cubic double perovskite Ba2MgWO6; DFT-PBEsol; static k value: 22.3 [measured: static permittivity = 19 (complex perovskite, at microwave frequency)]
Ba2CuTeO6 (C2/m); AM05 (remark: without LO-TO splitting); highest optical phonon frequency at Γ: 652 cm⁻¹
PdH (Fm-3m); r2SCAN+rVV10; a-axis length: 4.085 Å [measured: a = 4.1 Å (NaCl type, approximate value)]
Ba2V2Te2O11 (P21/m); vdW-DF-cx; volume: 15.9 Å3/atom [measured: volume = 16.18 Å³/atom (293 K, diffraction)]
PbVO2(SeO3)F (No. 61), r2SCAN-optimized structure; HSE06 with spin-orbit coupling; theoretical Eg^dir: 4.00 eV
szomolnokite (FeSO4·H2O); revTPSS; single-crystal elastic constant C33: 59.1 GPa; single-crystal elastic constant C44: 22.3 GPa; single-crystal elastic constant C66: 29.4 GPa
perovskite KCuF3 (I4/mcm); HSE06+D3; a-axis length: 5.835 Å; unit cell dimension c: 7.798 Å [measured: a = 5.86, c = 7.853 Å (diffraction)]
Rb(H2SeO3)(HSeO3) (No. 19); r2SCAN0; a-axis length: 5.919 Å; b: 6.267 Å; unit cell dimension c: 17.751 Å [measured: a = 5.919, b = 6.252, c = 17.951 Å (diffraction, on the paper's own axes)]